{"formula": "NaV2O4", "sg": "C2/c", "xc": "r2SCAN+U", "density ρ [g/cc]": 3.77, "formation energy with respect to competing phases [meV per atom]": 37}
{"formula": "Bi3Se2S2 (110)", "sg": "C2/m", "xc": "r2SCAN+rVV10", "ionization potential [eV]": 4.8}
{"formula": "SrAu2SnS4", "sg": "I222", "xc": "HSE06", "calculated E_gap [eV]": 1.6}
{"formula": "K2HgSnSe4", "sg": "I-42m", "lab value": "volume 28.27 Å³/atom (diffraction)", "xc": "r²SCAN", "volume per atom [Å³/atom]": 29}
{"formula": "Sr4Mo4O11", "sg": "P4/mmm", "case": "j: 0.0, double counting: following, bands: r2scan, kelvin: 600", "xc": "r2SCAN+DMFT at 600 K with J = 0 eV, paramagnetic", "DMFT bandgap E_g in the PM phase [eV]": 0.0, "mass renormalisation factor within DMFT": 1.33, "largest long-lived local moment along one axis in paramagnetic DMFT [μ_B]": 0.33, "largest equal-time local moment ⟨m_z²⟩^(1/2) from dynamical mean-field theory (DMFT) [μ_B]": 1.57}
{"formula": "antimonselite (Sb2Se3)", "lab value": "volume 26.92 Å³/atom (diffraction)", "xc": "r2SCAN+rVV10", "volume per atom [Å³/atom]": 28}
{"formula": "CaMnSi2O6 (110)", "sg": "C2/c", "xc": "r²SCAN", "ionization potential [eV]": 5.3}
{"formula": "marcasite-type OsP2", "lab value": "volume 14.45 Å³/atom (120 K, diffraction)", "xc": "HSE06", "volume per atom [Å³/atom]": 15}
{"formula": "Co2MnSn", "sg": "Fm-3m", "lab value": "saturation moment per atom 1.27 μB (saturation magnetisation)", "xc": "r²SCAN", "net spin moment [μB per atom]": 1.3}
{"formula": "NbMnP", "sg": "Pnma", "xc": "r2SCAN+DMFT at 600 K with a fixed double counting, paramagnetic", "DMFT bandgap E_g in the PM phase [eV]": 0.0, "largest equal-time local moment ⟨m_z²⟩^(1/2) from dynamical mean-field theory (DMFT) [μ_B]": 2.21, "long-time μ_loc (DMFT) [μ_B]": 1.20}
{"formula": "MgBeSe2", "sg": "Pna21", "xc": "r²SCAN", "calculated smallest direct gap [eV]": 3.83}
{"formula": "LaNi2GaGe", "sg": "P4/nmm", "case": "no spin", "xc": "r²SCAN", "G-modulus [GPa]": 34.9, "elastic modulus (E) [GPa]": 95.1}
{"formula": "AlHS", "sg": "Pnnm", "xc": "r2SCAN+rVV10", "calculated E_gap [eV]": 3.8}
{"formula": "inverse spinel NiFe2O4", "sg": "Imma", "case": "transition: Curie", "xc": "r2SCAN+U fit to orders", "Weiss temperature θ from a fit to spin-configuration energies [K]": -950, "magnon bandwidth from energy mapping [meV]": 129, "spin-wave stiffness constant from a fit to the energies of magnetic configurations [meV Å²]": 1283}
{"formula": "Nb2Cr2C3", "sg": "C2/m", "xc": "r²SCAN", "bulk modulus K [GPa]": 229}
{"formula": "CaZn2P2", "sg": "P-3m1", "xc": "LAK", "formation energy from the elements [eV atom⁻¹]": -0.9}